r2SCAN run on AgCu3O8Sc4 (R-3m, #166) finished: formation energy = -2.59 eV/atom
PBEsol run on Zr2Al3 (P4/m) finished: formation energy = -0.50 eV/atom; vs measured: Zr2Al3 (Fdd2): formation enthalpy -270 kJ/mol (Knudsen effusion)
r2SCAN+rVV10 run on Mo4S7Te (R3m, #160) finished: formation energy = -0.95 eV/atom
HSE06 run on Li3PO4 (I-42m) (remark: doubtful: it includes the strain energy of another functional's geometry) finished: formation energy = -2.54 eV/atom; vs measured: Li3PO4 (phase not stated): formation enthalpy -2095.8 kJ/mol, or -2.7152 eV/atom (298.15 K)
PBEsol run on TaSi7C8 (R3m) finished: formation energy = -0.16 eV/atom
AM05 run on AgCsS3Te (P21/c, #14) (remark: doubtful: it includes the strain energy of another functional's geometry) finished: formation energy = -0.38 eV/atom
BEEF-vdW run on Fe7InN2 (Fm-3m) finished: formation energy = 0.03 eV/atom
rev-vdW-DF2 run on Ge3S2Se6Zr (P1, #1) finished: formation energy = -0.43 eV/atom
PET-MAD-S 1.6 (machine-learned potential) run on AlSr (P63/mmc, #194) finished: formation energy = -0.25 eV/atom
PBEsol run on Pd2ScSn (P63/mmc, #194) finished: formation energy = -0.85 eV/atom
vdW-DF2 run on In3AlGa2As3Sb3 (P31m) finished: formation energy = -0.23 eV/atom
HSE06 run on AuInPd3 (Cmcm, #63) (remark: doubtful: it includes the strain energy of another functional's geometry) finished: formation energy = -0.43 eV/atom
HSE06 run on Ni2Ti13 (P-1, #2) (remark: doubtful: it includes the strain energy of another functional's geometry) finished: formation energy = -0.07 eV/atom
BLYP run on Bi4O11Ta2 (P-1, #2) (remark: doubtful: it includes the strain energy of another functional's geometry) finished: formation energy = -2.02 eV/atom
HSE06 run on CaMg5Zn2 (Immm, #71) finished: formation energy = -0.09 eV/atom
PBEsol run on CuGa2Sc2 (C2/m, #12) finished: formation energy = -0.57 eV/atom